Mo4SSe7 [P3m1, No. 156], ε_biax = -1% in the (0001) plane by HSE06@PBE => theoretical smallest direct gap 1.479 eV
Sn2TiSiO8 [Cmm2, No. 35] by LDA => theoretical smallest direct gap 1.965 eV
HfZrSe4 [P-4m2] by HSE06@PBE => theoretical smallest direct gap 1.201 eV
TlBe2BO3F2 [R32, No. 155] by HSE06 => theoretical smallest direct gap 6.512 eV
germanium oxide (GeO2) [Ima2, No. 46] by SCAN => theoretical smallest direct gap 4.425 eV [experiment: GeO2 (rutile, P42/mnm): band gap 4.68 eV (10 K, optical absorption)]
MgZnO2 [Cm] by HSE06@PBE => theoretical smallest direct gap 3.468 eV [experiment: MgZnO2 (alloy, P63mc): band gap 4.5 eV (film)]
BaSrHf2O6 [Fm-3m], +1.5% biaxial strain in the (001) plane by HSE06@PBE => theoretical smallest direct gap 5.324 eV
BiSbTe3, freestanding sheet by HSE06@PBE => theoretical smallest direct gap 1.338 eV
GeSi7 [Amm2, No. 38], pressure: 3 GPa by HSE06@PBE => theoretical smallest direct gap 1.152 eV
Sn2Pt2S7Se [P3m1, No. 156] by HSE06@PBE => theoretical smallest direct gap 1.859 eV
Sn2BiSb3Te8 [Cm, No. 8], +1.5% biaxial strain in (100), no Poisson relaxation by PBE => theoretical smallest direct gap 0.211 eV
InGa2AlSb4 (indium gallium aluminum antimonide) [Pmm2, No. 25], pressure: 6 GPa by GW (G₀W₀@PBE) => theoretical smallest direct gap 1.219 eV